Calculated properties

With DFT (PBE), we obtain for LaTiO3 (P3m1) a mass density of 5.775 g/cm3, a mean distance to the closest neighbouring atom of 2.170 Å, an a of 3.658 Å, a cell parameter along the c axis of 5.826 Å and a mean distance between the titanium site and the 4 closest atoms of 2.079 Å. With PET-MAD-S 1.6 (machine-learned potential), we obtain for cubic germanium(II) telluride (Fm3̄m) a cell volume per atom of 27 Å^3/atom. Experimentally, it has a volume of 27.16 Å³/atom (diffraction). Calculations on Ba2FeTaO6 (P4/mmm) (spins alternating (110) planes) with HSEsol yield a calculated bandgap energy of 2.2 eV. Calculations on ordered Ge₀.₅Sn₀.₅O (Cmc2₁) with rVV10 yield a mass density of 5.429 g/cm3, a mean distance to the closest neighbouring atom of 1.998 Å, an a of 4.790 Å, a b lattice parameter of 4.989 Å, a cell parameter along the c axis of 11.44 Å and a mean distance between the germanium site and the 4 closest atoms of 2.232 Å.